DFT results

r²SCAN gives CaB6 (calcium hexaboride) (space group Pm-3m) an a-axis lattice constant of 4.137 angstrom. Measurements on it find a = 4.15 Å (CaB6 type (D21)).

PBE+D3 gives Mn3Si (space group Fm-3m) an a-axis lattice constant of 5.568 angstrom. Measurements on it find a = 5.72 Å (D0_3).

r2SCAN+rVV10 predicts that potassium nitrate phase II has a cell volume per atom of 14.9 Å³/atom. Experiment gives it a volume of 15.96 Å³/atom (298 K, diffraction).

vdW-DF3-opt2 predicts that C54-titanium disilicide has a cell volume per atom of 14.1 Å³/atom. When it is measured, the volume is 14.14 Å³/atom (diffraction).

DD-r2SCANH with spin-orbit coupling gives LiZnP (space group F-43m) (on the r2SCAN structure) a calculated band gap of 2.08 eV. Experimentally, LiZnP (F-43m) has a band gap of 2.04 eV (half-Heusler).

r2SCAN+rVV10 predicts that rhombohedral chromium tribromide has an atomization energy per atom of 3.13 eV atom⁻¹. As measured, it has a cohesive energy of 2.94 eV per atom (heats of formation).

revPBE+D3 gives rock-salt PbSe (space group Fm-3m) a c33 of 142 GPa, a c44 of 16.1 GPa and a c66 of 16.1 GPa. Measurements on it find a C44 of 15.53 GPa (cubic, single crystal, 298 K).

LAK gives monoclinic Al13Fe4 a spin moment of iron of 1.91 μ_B.

r2SCAN+D3, under hydrostatic pressure predicts that FeOCl (iron oxychloride) (space group Pmmn) has an incompressibility of 28 GPa. Experiment gives FeOCl (Pmmn) a bulk modulus of 45 GPa (FeOCl type, 6 K, XRD equation of state).

r2SCAN0 gives CoTiO3 (space group R-3) an E_form of -2.82 eV atom⁻¹. Experimentally, it has a formation enthalpy of -1207 kJ/mol, or -2.5027 eV/atom (298 K).

HSE06+D3 predicts that C15 Zn2Hf (space group Fd-3m) has a spin moment of hafnium of 0.62 μ_B.

optB88-vdW predicts that Sn4As3 (space group R-3m) (remark: without LO-TO splitting) has a highest phonon wavenumber at q = 0 (without LO–TO splitting) of 163 1/cm. In experiments on Sn4As3 (R3m), the highest zone-centre phonon is 178 cm⁻¹ (single crystal, polarized Raman).

HSEsol predicts that chalcopyrite CdGeP2 (space group I-42d) (remark: of the electrons alone, at long wavelengths) has a real part of the refractive index of 3.16 and a Δn of 0.0115. In experiments on it, the refractive index is 3.15 (chalcopyrite, at 10600 nm) and the size of the birefringence is 0.0135 (at 2100 nm, optically positive, prism).

vdW-DF2 predicts that AlB2-type zirconium diboride has an a-axis lattice constant of 3.189 angstrom and a length of lattice vector c of 3.637 angstrom. In experiments on it, a = 3.169, c = 3.53 Å (hexagonal).

revPBE predicts that orthorhombic molybdenum trioxide (remark: it relaxed far from the starting structure) has a calculated min. direct gap of 3.01 eV. Experiment gives MoO3 (orthorhombic alpha-MoO3, Pnma) a smallest direct gap of 3.2 eV (nanostructure, diffuse reflectance spectroscopy).

RPBE predicts that In2Li2SiS6 (space group Cc) has an E_form of -0.84 eV atom⁻¹.